## C₃H₅AuClN (P2₁/m)
SevenNet-l3i5+D3(BJ) (machine-learned potential) results
atomic volume: 12 Å^3/atom

## Rb₂VI₅Br (I4mm)
DFT (PBEsol) results
atomic volume: 37 Å^3/atom

## tetragonal bismuthyl bromide (P4/nmm)
rev-vdW-DF2 results
electron effective mass: 0.40 mₑ

## Sn (P63/mmc)
optB88-vdW results
near-Fermi-level density of states (DOS, window half-width ≈ 0.2 eV): 0.056 states/eV per atom
polycrystalline shear modulus in the Voigt-Reuss-Hill approximation: 20.43 GPa
Young's modulus (Voigt–Reuss–Hill average): 50.74 GPa
elastic tensor component C11: 62.33 GPa
elastic tensor component C12: 20.85 GPa
elastic tensor component C13: 14.63 GPa
observed: Sn (I41/amd): shear modulus = 19 GPa (single crystal), Young's modulus = 45 GPa (approximate)

## Ca₂PbO₃ (P3̄m1)
r2SCAN meta-GGA results
remark: without LO-TO splitting
highest optical phonon frequency at Γ: 483 cm-1

## C2HgN2Se2 (C2/m)
DFT-LDA results
computed minimum vertical band gap: 1.852 eV

## PtNi₂Ge₄ (R3̄m)
HISS results
atomic volume: 15 Å^3/atom

## wolframite indium orthotantalate (P2/c)
DFT (PBEsol) results
atomic volume: 12 Å^3/atom
observed: volume = 11.98 Å³/atom (diffraction)

## PdWS₂Se₂ (C2/m)
r2SCAN meta-GGA results
computed band gap Eg: 0.0 eV

## BaAgAlF6 (P312), at 1.5 GPa
DFT (PBEsol) results
strong-absorption onset (α = 10 μm⁻¹): 6.264 eV
R(589 nm): 4.599 %
n(589 nm): 1.546
Im(ñ) at 589 nm: 0.000
n(193 nm): 1.873
Im(ñ) at 193 nm: 0.245

## MnAu₅ (Cmmm)
LAK results
remark: doubtful: it includes the strain energy of another functional's geometry
formation energy from the elements: -0.1 eV per atom

## Bi3Se4 (R-3m), -2% biaxial strain in the (0001) plane
mBEEF results
near-Fermi-level density of states (DOS, window half-width ≈ 0.2 eV): 0.430 states/eV per atom

## Sr₃NiAs₂O₉ (P3̄m1), in the Sr₃NiSb₂O₉ lattice
optB88-vdW results
net magnetic moment μ: 0.1 Bohr magnetons per atom

## Fe₁₁Si (Cmmm), at 9 gigapascals
DFT (PBEsol) results
atomic volume: 10 Å^3/atom

## weberite-type La₃NbO₇ (Pnma)
DFT (PBEsol) results
computed minimum vertical band gap: 2.991 eV

## Ti₃Si₄C₇ (R3m)
SevenNet-0 (machine-learned potential) results
bulk modulus K: 198 GPa

## Cr2Co5Ni (I4/mmm)
r²SCAN+rVV10 results
net magnetic moment μ: 1.4 Bohr magnetons per atom

## Ti₂Mn₂Ir₂GaSi (C222), parallel spin alignment
DFT (PBEsol) results
atomic volume: 13 Å^3/atom

## Eu₂H₃F (P3̄m1)
HSE06 hybrid DFT results
highest spin moment of any atom: 6.790 μ_B

## Au₂SbSe (R3̄m)
r²SCAN+SOC results
remark: doubtful: it includes the strain energy of another functional's geometry
formation energy from the elements: 0.0 eV per atom

## CoAuAgSn₂ (P3m1), ferromagnetic configuration
SOGGA results
atomic volume: 18 Å^3/atom

## ordered In₀.₈Al₀.₂N (Cm), -1.5% biaxial strain parallel to (001)
GFN1-xTB (tight binding) results
energy relative to the unstrained structure: 2.801 meV/atom
mean in-plane normal stress in the tension-positive convention: -1.861 GPa

## SbNiF₆ (R3̄), at 3 gigapascals
SCAN results
near-Fermi-level density of states (DOS, window half-width ≈ 0.2 eV): 0.226 states/eV per atom
spin polarization near the Fermi level: -86.25 %
highest spin moment of any atom: 1.703 μ_B

## Ti₂NbMo₃ (R3̄m)
HSE06 hybrid DFT results
formation energy from the elements: 0.0 eV per atom

## MgBi4O8 (P-1)
HSE06 hybrid DFT results
strong-absorption onset (α = 10 μm⁻¹): 2.590 eV
R(589 nm): 18.99 %
n(589 nm): 2.544
Im(ñ) at 589 nm: 0.036
n(193 nm): 2.400
Im(ñ) at 193 nm: 1.250

## ZnBiAlSeTe₃ (P1)
HSE06 hybrid DFT results
computed band gap Eg: 1.0 eV

## Sc₂NbSb (Ama2)
PET-OMAD-S (machine-learned potential) results
lowest zone-center optical phonon frequency (negative if imaginary): 56.53 cm-1

## LaMn2Sn2N (Cmmm)
DFT (PBEsol) results
formation energy from the elements: -0.4 eV per atom

## Ag₂CoGeSe₄ (Pmn2₁)
HSE06 hybrid DFT results
remark: not the ground state
formation energy from the elements: -0.4 eV per atom

## Ca₄AsSe₂Cl (I4/mmm)
DFT (PBEsol) results
remark: doubtful
static dielectric constant ε0: 13

## Y₂NiGa (P4/mmm), in the Sc₂NiGa lattice
r2SCAN meta-GGA results
mean NN distance: 2.789 Å
⟨dNN⟩ (Y site, 14-fold coordination): 3.004 Å

## C9H5F3MoO3 (P1), at 4 GPa
r²SCAN+D3(BJ) results
remark: doubtful
hole conductivity effective mass (directional harmonic mean): 5.886 mₑ